Computed values

- CuPt-ordered InGaAs2: GGA-PBEsol volume per atom 25.4 Å^3/atom
- Ni2GeSi (P2_1, No. 4): r²SCAN volume per atom 12.0 Å^3/atom
- ferroelectric sodium nitrite: r²SCAN volume per atom 12.8 Å^3/atom [measured: volume 13.00 Å³/atom (30 K, diffraction)]
- InScZnO4 (R3m, No. 160), +2% uniaxial strain along [11-20]: DFT-LDA hole effective mass mh* harmonically averaged over directions 1.972 m₀, strain-induced change in total energy 2.111 meV atom⁻¹, uniaxial stress (+ tensile, − compressive) 2.853 GPa
- MoSe2 (molybdenum diselenide), atomically thin sheet, +1.2% uniaxial strain in its plane, at right angles to a shortest lattice vector: PET-OMat-S (machine-learned potential) strain-induced change in total energy 1.167 meV atom⁻¹, σ2D (uniaxial, tensile positive) 1.029 N/m
- Hf3ZrO8 (Amm2, No. 38), -2% uniaxial strain along [001]: r²SCAN strain-induced change in total energy 4.807 meV atom⁻¹, uniaxial stress (+ tensile, − compressive) -6.754 GPa
- In2ScAlN4 (Cm), on the lattice of In2GaAlN4: PET-MAD-S 1.6 (machine-learned potential) (remark: without LO-TO splitting) ω_max(Γ) 707 cm^-1
- GeSi3C3Sn (R3m, No. 160), -0.5% uniaxial strain along [1-100]: GFN1-xTB (tight binding) N(E) within ~0.2 eV of EF 0.114 states/eV per atom
- ZrSnSi2O8 (Immm, No. 71): GGA-PBEsol ΔEf -2.56 eV/atom
- ZrWO5 (Pm, No. 6): r²SCAN (remark: doubtful) average electron effective mass 0.77 m₀
- cubic zinc sulphide: GW (G0W0@PBE) calculated bandgap energy 3.29 eV [measured: band gap 3.66 eV (β)]
- Sr2NiSn2O7 (P-421m): r²SCAN magnetic moment 0.00 μB per atom
- AgCu3Co2Sn2 (Amm2, No. 38): GGA-PBEsol N(E) within ~0.2 eV of EF 0.717 states/eV per atom, spin polarization near EF -32.85 %, maximum atom-resolved spin moment 0.843 μ_B
- RuTiV2O8 (Cm): GGA-PBEsol average distance from the Ru site to its 6 nearest neighbors 1.974 Å
- LiCH3Se3 (Pna21): PBE+D3(BJ) average electron effective mass 4.29 m₀
- CaF2-type nickel disilicide, -1.2% biaxial strain in the (001) plane: GFN1-xTB (tight binding) (remark: without LO-TO splitting) ω_max(Γ) 202 cm^-1
- CdZnSSe (Pmm2, No. 25): DFT-LDA (remark: doubtful: it includes the strain energy of another functional's geometry) ΔEf -0.66 eV/atom
- Zn8S2Se3Te3 (Pm), -4.5% biaxial strain in the (001) plane: CHGNet 0.3.0+D3(BJ) (machine-learned potential) volume per atom 22.7 Å^3/atom
- zincblende indium(III) phosphide (F-43m, No. 216), +2.4% biaxial strain in the (001) plane, other dimensions held: GGA-PBEsol (remark: doubtful: the gap is so narrow that the bands may be inverted) average electron effective mass 0.03 m₀ [measured: unstrained InP (zincblende, F-43m): electron mass 0.0795 m_e (Gamma valley)]
- BaFe2P2O8 (P-1, No. 2), +0.8% uniaxial strain along [010]: r²SCAN magnetic moment 0.62 μB per atom
- SrC2N2S2 (C2/c, No. 15): optB88-vdW (remark: doubtful: it includes the strain energy of another functional's geometry) ΔEf -0.64 eV/atom
- Mo4Se5Te3 (Pm, No. 6), -0.5% biaxial strain in the (001) plane: r2SCAN+D3(BJ)-ATM (remark: without LO-TO splitting) ω_max(Γ) 337 cm^-1
- Co2NiSi6 (I4/mmm, No. 139), +2% uniaxial strain along [100], other dimensions held: MACE-MPA-0 (machine-learned potential) softest optical mode frequency at q = 0 (negative if unstable) 125.8 cm^-1
- KLaNBr (R3m, No. 160), +0.8% biaxial strain in the (11-20) plane: PET-OMat-S+D3(BJ) (machine-learned potential) volume per atom 25.2 Å^3/atom